Calculated properties

We ran hybrid DFT (HSE06) on tetragonal Pb₂LiCuS₂F₂ in P4̄m2 ((001) plane strained biaxially by -3.6%, remaining dimensions unchanged) and found that its calculated E_g is 2.17 eV.
When Ge3Sc2Se2Te4 in R3m is calculated with hybrid DFT (HSE06), the calculated E_g is 0.00 eV.
We ran optB88-vdW on tetragonal Ta₂PtSiGe in I4/m and found that its calculated E_g is 0.00 eV.
When tetragonal Ni₄N₃ in I4/mmm (same cell size and shape as Mn₄N₃) is calculated with DFT (PBEsol), the calculated E_g is 0.00 eV.
When orthorhombic Mg₂Cd₃S₃Se₂ in Imm2 (-0.5% uniaxial strain parallel to [001]) is calculated with hybrid DFT (HSE06), the calculated E_g is 2.38 eV.
When tetragonal Pt₃PdFe₄ in P4mm is calculated with PBEsol+SOC, the calculated E_g is 0.00 eV.
When monoclinic C₆H₁₂N₂S₄Sn in C2/c is calculated with HISS+SOC, the calculated E_g is 4.05 eV.
When rhombohedral Ga₂Al₂As₃Sb in R3m is calculated with B3LYP, the calculated E_g is 1.03 eV.
We ran GW (G0W0 from PBE) on hexagonal KSrCO₃F in P6̄m2 and found that its calculated E_g is 6.80 eV. Measurements on it find an optical gap of 6.36 eV (single crystal, UV transmission cut-off wavelength).
We ran HSE12s+SOC on trigonal Mg₃Pd₄Ga₂ in P3̄m1 and found that its calculated E_g is 0.00 eV.
When tetragonal CoAlGe in P4/nmm is calculated with vdW-DF2, the calculated E_g is 0.00 eV.
We ran LAK on Mg3V2O8 in R-3m and found that its calculated E_g is 3.67 eV. Experimentally, Mg3V2O8 (Cmce) has an optical gap of 3.85 eV (fundamental absorption boundary, optical absorption).
We ran DFT (r2SCAN) on monoclinic Cu₂HgGeSeTe₃ in Cm (same cell size and shape as Cu₂HgGeSTe₃) and found that its calculated E_g is 0.00 eV.
When trigonal SrCu₂GeSe₄ in P3₂21 is calculated with WC, the calculated E_g is 0.42 eV.
When tetragonal SrIr₂P₂ in I4/mmm (+1.5% uniaxial strain parallel to [110]) is calculated with rSCAN, the calculated E_g is 0.00 eV.
When triclinic C₁₄H₁₄N₄O₄ in P1̄ (at 2 GPa) is calculated with HSEsol, the calculated E_g is 3.03 eV.
When Y2PbSi in Amm2 is calculated with r2SCAN+SOC, the calculated E_g is 0.00 eV.
When tetragonal Pd₂PtNi₉ in P4/mmm is calculated with DFT (PBEsol), the calculated E_g is 0.00 eV.
We ran rev-vdW-DF2 on trigonal Sn₃Si₅C₆Ge₂ in P3m1 and found that its calculated E_g is 0.00 eV.
We ran DFT (PBEsol) on monoclinic Co₄PdFe in Cm and found that its calculated E_g is 0.00 eV.
When tetragonal Pb₄Ga₄GeS₁₂ in P4̄2₁c ((001) biaxial strain, ε = +3.6%) is calculated with evGW0@PBEsol, the calculated E_g is 3.23 eV. Experiment gives unstrained Pb4Ga4GeS12 (tetragonal, P-421c) a band gap of 2.35 eV (approximate).
When orthorhombic Hf₂ZrVN₄ in Pmmm (at 9 GPa) is calculated with HISS, the calculated E_g is 0.00 eV.
We ran LDA+SOC on ZrS2 in R-3m and found that its calculated E_g is 0.65 eV. Experimentally, ZrS2 (C6, P-3m1) has a band gap of 1.68 eV (indirect).
When tetragonal NaNbO₃ in P4mm (strained +1.8% in shear between [001] and [110]) is calculated with DFT (r2SCAN), the calculated E_g is 2.34 eV. Experiment gives unstrained NaNbO3 (Pbcm) a band gap of 3.4 eV (photoconductivity).